Formula, Space group, System, Method, Result, experiment
Bi₂MnAlO₆, Amm2, -, DFT-PBE, net magnetic moment 0.40 μB/atom, -
diniobium carbide, R3̄m, -, DFT-PBEsol, volume 13.9 Å³/atom, -
HfCo₆Ge₆, P6/mmm, -0.8% axial strain in the [11̄00] direction, DFT-PBE, mean transverse strain 0.177 %, -
tetragonal germania, -, -, DFT-r2SCAN, shear modulus (Hill average) 150.5 GPa; Young's modulus (Hill average) 380.9 GPa; elastic constant C11 345.5 GPa; elastic constant C12 209.5 GPa; elastic constant C13 193.1 GPa, "shear modulus 150 GPa (tetragonal, isotropic average), Young's modulus 378 GPa (tetragonal), C11 337.2 GPa (single crystal, ultrasonics), C12 188.2 GPa (rutile structure, 298 K), C13 187.4 GPa (rutile structure, 298 K)"
ordered Ba₀.₅Sr₀.₅TiO₃, P4/mmm, -0.5% axial strain in the [001] direction, DFT-PBEsol, lattice constant a 3.942 Å; lattice constant c 7.829 Å; density 5.688 g/cm³; mean distance to the nearest neighbour 2.116 Å; shortest distance from Sr to its first shell of neighbours 2.732 Å; longest distance from Sr to its first shell of neighbours 2.787 Å, -
Ga3Al2As5, I-4m2, -, LAK, hole mass (harmonic mean over directions) 0.198 m_e, -
BaMn2B2O6, I4/mcm, -, PBE+U, formation energy -2.62 eV/atom, -
MnPS3, C2/m, -, DFT (LDA), computed smallest direct gap 0.966 eV, "optical gap 2.94 eV (with localised transitions between d levels at lower energies, at 5 K)"